Simulation summary

We ran MACE-MPA-0 (machine-learned potential) on InBSb<sub>2</sub> [R3m] (at 2 GPa) and found that its volume is 24 Å3/atom.
Experiment gives NbBi2O6 (Pbca) at ambient pressure a volume of 13.63 Å³/atom (295 K, diffraction). When NbBi2O6 [Pbca] (at 20 GPa) is calculated with PBEsol, the volume is 11 Å3/atom.
We ran GFN1-xTB (tight binding) on ordered Si<sub>0.5</sub>Sn<sub>0.5</sub> [P3m1] and found that its volume is 27 Å3/atom.
When LiBSeTe [Pmm2] is calculated with PBEsol, the volume is 20 Å3/atom.